First-principles data

[HSE06 hybrid DFT] scrutinyite-type stannic oxide, uniaxial [001] strain of +1.2%: calculated energy band gap = 3.11 eV; vs experiment: SnO2 (Pbcn): band gap = 3.74 eV (film, optical transmission)
[HSE06 hybrid DFT] BaIr₂Ga₅ (Immm, #71): calculated energy band gap = 0.00 eV
[HSE06 hybrid DFT] Ga₄Al₂As₃P₃ (P3m1, #156): calculated energy band gap = 1.93 eV
[HSEsol] TiMo₂Al₂ (P4/mbm, #127): calculated energy band gap = 0.00 eV
[GW (G0W0@r²SCAN)] Sc₃AlO₆ (R3, #146): calculated energy band gap = 6.87 eV
[HISS+SOC] Ru₂CuNiAl₄ (P4mm, #99): calculated energy band gap = 0.00 eV
[HSE06 hybrid DFT] MnVO₄ (Pmc2₁, #26) (remark: doubtful): calculated energy band gap = 0.98 eV
[HSE06 hybrid DFT] VPd₆In (P4/mmm, #123), pressure: 10 GPa: calculated energy band gap = 0.00 eV
[BLYP+D3] Mg2SnZnO4 (P2/m), at 16 GPa: calculated energy band gap = 0.54 eV
[r2SCAN meta-GGA] MgZn3Se4 (C2/m), on the lattice of MgCd3Se4: calculated energy band gap = 1.31 eV
[PBE0] MgSnCl₆ (P312, #149): calculated energy band gap = 3.94 eV
[GGA-PBEsol] Ca2Pd6Ga (C2/m), -2% uniaxial strain along [100]: calculated energy band gap = 0.00 eV
[GGA-PBEsol] SrPd2Sn2 (P4/nmm): calculated energy band gap = 0.00 eV
[GGA-PBEsol] Cu₂MgSiSSe₃ (Cm, #8), lattice fixed to that of Cu₂MnSiSSe₃: calculated energy band gap = 1.08 eV
[mBEEF] Ag₃AuSb₄Te₄ (P1, #1), Cm ordered phase: calculated energy band gap = 0.00 eV
[MN15] SnCd2HgS4 (I-42m): calculated energy band gap = 3.12 eV
[HSE06 hybrid DFT] Mg4Cd4Te3SSe4 (P1), on the lattice of Mg4Pb4Te3SSe4: calculated energy band gap = 1.63 eV
[HSE06 hybrid DFT] ZnN6 (C2), at 2 GPa: calculated energy band gap = 4.52 eV
[r2SCAN meta-GGA] Sr2SnO4 (P21/c): calculated energy band gap = 3.04 eV; vs experiment: Sr2SnO4 (Cmce): optical gap = 4.6 eV (roughly, at an unstated temperature, by optical absorption)
[GGA-PBEsol] BaNb2O6 (Pmma), +1.6% biaxial strain in the (010) plane, other dimensions held: calculated energy band gap = 1.86 eV; vs experiment: unstrained BaNb2O6 (C2221): band gap = 3.77 eV (powder, diffuse reflectance)
[HISS] Rb₃MnCl₅ (I4/mcm, #140), lattice fixed to that of Cs₃MnCl₅: calculated energy band gap = 5.86 eV
[PBE0] Rb₂PbCl₄ (C2/m, #12): calculated energy band gap = 5.02 eV
[PBE0] CdHgSeTe (R3m, #160): calculated energy band gap = 0.76 eV
[r²SCAN+rVV10] Ti2TaV3C4 (P-3m1), at 8 GPa: calculated energy band gap = 0.00 eV
[r²SCAN0+SOC] AuTaF₆ (P4₂/mcm, #132): calculated energy band gap = 4.21 eV
[r2SCAN meta-GGA] CrHf₂Pd (Fm3̄m, #225): calculated energy band gap = 0.00 eV
[DFT-LDA] TaW₂Al (Fm3̄m, #225): calculated energy band gap = 0.00 eV
[optPBE-vdW] MgSn₃PbSe₅ (Cm, #8): calculated energy band gap = 0.27 eV
[r2SCAN meta-GGA] Ta₃NbC₅ (Cm, #8): calculated energy band gap = 0.00 eV
[GGA-PBEsol] TaNb₆ (I4/mmm, #139), ε_biax = +0.8% in the (001) plane: calculated energy band gap = 0.00 eV
[rev-vdW-DF2] SnHgSe₂ (P3m1, #156): calculated energy band gap = 0.00 eV
[AM05] MnCo3Al2 (P-3m1): calculated energy band gap = 0.00 eV